Computed values

Be2Ge3As2Te in P-4m2 by an optimally tuned hybrid (PBE-based) → tuned share of exact exchange at short range 28.7 %, spread of the Wannier function that it's tuned on 1.84 Å²
Be1 N4 Si2 Zn1 in Pmc2₁, orthorhombic by a search for surface states (r2SCAN) → calculated part of the gap that surface states fill 0.30 eV, calculated reach of filled surface states into the gap 0.18 eV, calculated reach of empty surface states into the gap 0.12 eV
LiCu2TaS4 in P-42m by HSE06 → calculated band gap 2.87 eV
Sc5 Zr3 in Amm2, orthorhombic by r2SCAN (remark: the magnetic order is undecided) → net magnetic moment 0.20 μB per atom
Al11 B1 La12 O48 Sc8 in I4̄, tetragonal by HSE06 → calculated band gap 4.99 eV
F5 I1 Sc2 in P4/mmm, tetragonal by DD-RSH-CAM with spin-orbit coupling → calculated excess of the least direct gap over the band gap by DD-RSH-CAM 0.00 eV
Cl3 Ga7 H3 P7 in Cm, monoclinic by r2SCAN+rVV10 → volume 19.7 Å³ per atom
Y2Nb2O7 in I41md, (213) surface by r2SCAN (remark: perhaps lowered by a distortion) → surface energy 1.17 J/m²
Fe9 O10 in P1̄, triclinic by r2SCAN+U+rVV10 → calculated least direct gap 0.48 eV
Al1 F6 Sc1 in R3̄, rhombohedral by r2SCAN → volume 13.0 Å³ per atom
Rb2PdGeO4 in P42/m by HSE06 → calculated least direct gap 3.21 eV, calculated band gap with spin-orbit coupling 3.18 eV
Ge1 Mg1 Mn1 O4 in Pnma, orthorhombic, u: Mn 0 by r2SCAN+U with 0 eV on Mn → overpotential of oxygen evolution 0.45 V, free energy of the step from OH to O 1.43 eV, free energy of adsorbed OH 0.14 eV
B7 C3 La1 N4 in P6₃/m, hexagonal, neutral V(N), N-rich by r2SCAN → formation energy 6.32 eV
Al1 Li2 O4 Y1 in I4̄2m, tetragonal by HSE06 → formation energy -2.87 eV per atom
O48 Pt1 Ta16 Zn7(010) slab in C2/m, monoclinic by r2SCAN → surface energy 1.11 J/m²
Au1 Mo2 Ti1(001) slab in P4₂/mmc, tetragonal by r2SCAN (remark: on (001), O next to Ti, H to Mo and Ti) → energy of H2O's fragments side by side in r2SCAN -2.55 eV
Cu1 K2 P1 in Cmcm, orthorhombic by r2SCAN+rVV10 → bulk modulus 28 GPa
N3 Y1 Zr2 in P4/nmm, tetragonal by r2SCAN → density 6.76 g/cm³, energy above competing phases 46 meV/atom, cohesive energy 6.90 eV/atom, states at Fermi level 0.28 per eV per atom
CrNbSe5 in P21/m by r2SCAN+rVV10 → exfoliation energy 27.4 meV/Å², exfoliation energy without the dispersion term 8.6 meV/Å²
Au1 Na3 O2 in Ibam, orthorhombic by r2SCAN → electronic permittivity by r2SCAN 4.04
C3 Ta2 Th2(310) slab in C2/m, monoclinic by PBEsol → surface energy 1.84 J/m²
C1 Nb1 W1 in P3m1, trigonal by r2SCAN → formation energy -0.32 eV per atom
6H-SrMnO3 in P63/mmc by HSE06 → calculated band gap 3.10 eV [observed: SrMnO3 (4H hexagonal perovskite, P63/mmc): band gap 2.5 eV (film, UV-Vis transmission)]
Li1 Pt1 Zn2 in Fm3̄m, cubic by r2SCAN+rVV10 → volume 13.6 Å³ per atom
Au11 Cu5 Pd2 Pt2 in P4/mmm, tetragonal by r2SCAN → volume 15.5 Å³ per atom
O13 Y2 Zr5 in P1̄, triclinic by r2SCAN → bulk modulus 206 GPa
Tl2Ca2HfTa2O10 in P21/c by r2SCAN → shear modulus 35 GPa, Young's modulus 86 GPa
In1 Mg5 Sb4 in P3̄m1, trigonal by r2SCAN → net magnetic moment 0.00 μB per atom
BaBe13 in P-3 by r2SCAN → shear modulus 32 GPa, Young's modulus 84 GPa
Nb12 O44 Sn7 in P1̄, triclinic by r2SCAN → bulk modulus 139 GPa
S6 Ta3 Ti1 in P6₃/mcm, hexagonal by r2SCAN+rVV10 → formation energy -1.43 eV per atom
Nb3 Nd1 O9 in Pna2₁, orthorhombic by HSE06 (remark: 4f levels left out) → calculated least direct gap 3.64 eV